Simulation summary

GaAl2N3 [P3m1], -2% biaxial strain in the (0001) plane | PBEsol on HSE06 bands with spin–orbit coupling | electron mobility at 300 K (mean over directions) 452.1 cm²/(V s) | electron mobility at 300 K (in the strained plane, on average) 427.2 cm²/(V s) | electron mobility at 300 K (normal to the strained plane) 502.0 cm²/(V s) | hole mobility at 300 K (mean over directions) 30.07 cm²/(V s) | hole mobility at 300 K (in the strained plane, on average) 44.45 cm²/(V s) | hole mobility at 300 K (normal to the strained plane) 1.318 cm²/(V s)
rock-salt calcium monoselenide, +2.4% biaxial strain in the (001) plane | PBEsol on HSE06 bands with spin–orbit coupling | electron mobility at 300 K (mean over directions) 61.37 cm²/(V s) | electron mobility at 300 K (in the strained plane, on average) 65.42 cm²/(V s) | electron mobility at 300 K (normal to the strained plane) 53.26 cm²/(V s) | hole mobility at 300 K (mean over directions) 36.12 cm²/(V s) | hole mobility at 300 K (in the strained plane, on average) 34.22 cm²/(V s) | hole mobility at 300 K (normal to the strained plane) 39.92 cm²/(V s)
NaCl-type calcium sulphide, -2% uniaxial strain along [001] | PBEsol on HSE06 bands with spin–orbit coupling | electron mobility at 300 K (mean over directions) 84.15 cm²/(V s) | electron mobility at 300 K (along the stress) 75.73 cm²/(V s) | electron mobility at 300 K (across the stress, on average) 88.36 cm²/(V s) | hole mobility at 300 K (mean over directions) 36.27 cm²/(V s) | hole mobility at 300 K (along the stress) 44.48 cm²/(V s) | hole mobility at 300 K (across the stress, on average) 32.16 cm²/(V s)
InAlP2 [P3m1], -0.8% biaxial strain in the (0001) plane | PBEsol on HSE06 bands with spin–orbit coupling | electron mobility at 300 K (mean over directions) 170.6 cm²/(V s) | electron mobility at 300 K (in the strained plane, on average) 166.1 cm²/(V s) | electron mobility at 300 K (normal to the strained plane) 179.7 cm²/(V s) | hole mobility at 300 K (mean over directions) 154.5 cm²/(V s) | hole mobility at 300 K (in the strained plane, on average) 193.7 cm²/(V s) | hole mobility at 300 K (normal to the strained plane) 76.01 cm²/(V s) [observed: Al0.5In0.5P (alloy, F-43m): electron mobility 400 cm²/(V s) (1e+17 carriers per cm³, 300 K, n-type, Se-doped)]
antifluorite Na2S [Fm-3m], +2% biaxial strain in the (001) plane | PBEsol on HSE06 bands with spin–orbit coupling | electron mobility at 300 K (mean over directions) 77.62 cm²/(V s) | electron mobility at 300 K (in the strained plane, on average) 77.71 cm²/(V s) | electron mobility at 300 K (normal to the strained plane) 77.44 cm²/(V s)
rutile-type silicon dioxide | PBEsol on HSE06 bands with spin–orbit coupling | electron mobility at 300 K (mean over directions) 374.2 cm²/(V s) | electron mobility at 300 K (in the basal plane) 341.2 cm²/(V s) | electron mobility at 300 K (along c) 440.3 cm²/(V s) [observed: SiO2 (amorphous): electron mobility 20 cm²/(V s) (300 K, lattice mobility); SiO2 (amorphous, vitreous): electron mobility 20 cm²/(V s) (approximate value); SiO2 (phase not stated): electron mobility 20 cm²/(V s) (300 K)]
ordered In0.5Ga0.5P [P3m1, #156], +3.6% uniaxial strain along [0001] | PBEsol on HSE06 bands with spin–orbit coupling | electron mobility at 300 K (mean over directions) 3029 cm²/(V s) | electron mobility at 300 K (along the stress) 3278 cm²/(V s) | electron mobility at 300 K (across the stress, on average) 2905 cm²/(V s) | hole mobility at 300 K (mean over directions) 174.0 cm²/(V s) | hole mobility at 300 K (along the stress) 89.42 cm²/(V s) | hole mobility at 300 K (across the stress, on average) 216.4 cm²/(V s) [observed: In0.5Ga0.5P (alloy, F-43m): electron mobility 3000 cm²/(V s) (2e+15 carriers per cm³, 300 K, undoped, n-type), hole mobility 40 cm²/(V s) (1e+18 carriers per cm³, 300 K, p-type, Zn-doped)]
AlBN2 [P-4m2], +1.5% biaxial strain in the (001) plane | PBEsol on HSE06 bands with spin–orbit coupling | electron mobility at 300 K (mean over directions) 597.7 cm²/(V s) | electron mobility at 300 K (in the strained plane, on average) 698.6 cm²/(V s) | electron mobility at 300 K (normal to the strained plane) 396.0 cm²/(V s) | hole mobility at 300 K (mean over directions) 81.08 cm²/(V s) | hole mobility at 300 K (in the strained plane, on average) 91.30 cm²/(V s) | hole mobility at 300 K (normal to the strained plane) 60.64 cm²/(V s)
c-boron monoarsenide, at 12 GPa | PBEsol on HSE06 bands with spin–orbit coupling | electron mobility at 300 K (mean over directions) 1464 cm²/(V s) | hole mobility at 300 K (mean over directions) 2058 cm²/(V s)
2H-SnS2 [P-3m1], at 1.5 GPa | PBEsol on HSE06 bands with spin–orbit coupling | electron mobility at 300 K (mean over directions) 111.2 cm²/(V s) | electron mobility at 300 K (in the basal plane) 107.5 cm²/(V s) | electron mobility at 300 K (along c) 118.5 cm²/(V s) | hole mobility at 300 K (mean over directions) 31.15 cm²/(V s) | hole mobility at 300 K (in the basal plane) 10.52 cm²/(V s) | hole mobility at 300 K (along c) 72.41 cm²/(V s) [observed: SnS2 (P-3m1) at ambient pressure: electron mobility 50 cm²/(V s) (single crystal), electron mobility 51.5 cm²/(V s) (295 K, Hall mobility, highest value in a review's table)]
HfPtSi [F-43m] | PBEsol on HSE06 bands with spin–orbit coupling | electron mobility at 300 K (mean over directions) 57.38 cm²/(V s) | electron mobility at 300 K (in the strained plane, on average) 57.38 cm²/(V s) | electron mobility at 300 K (normal to the strained plane) 57.38 cm²/(V s) | hole mobility at 300 K (mean over directions) 125.9 cm²/(V s) | hole mobility at 300 K (in the strained plane, on average) 125.9 cm²/(V s) | hole mobility at 300 K (normal to the strained plane) 125.9 cm²/(V s)
disodium telluride (Na2Te) [Fm-3m, #225], at 4 GPa | PBEsol on HSE06 bands with spin–orbit coupling | electron mobility at 300 K (mean over directions) 207.4 cm²/(V s)